Computed values

1. honeycomb Li$_2$IrO$_3$: B3LYP spin moment of Ir 0.00 μB; vs experiment: ordered moment = 0.4 μB (for Ir, 5.9 K, neutron powder diffraction)
2. ZrIr (#221): r²SCANh spin moment of Ir 0.38 μB
3. alpha-Na$_2$IrO$_3$: HSEsol spin moment of Ir 0.47 μB; vs experiment: ordered moment = 0.22 μB (for Ir, at a low temperature, by neutron diffraction, on a single crystal)
4. BaIrO3 (Pm-3m): RPBE spin moment of Ir 0.17 μB
5. CsCl-type YIr: rev-vdW-DF2 spin moment of Ir 0.00 μB
6. B2 LuIr (Pm-3m): vdW-DF3-opt2 spin moment of Ir 0.00 μB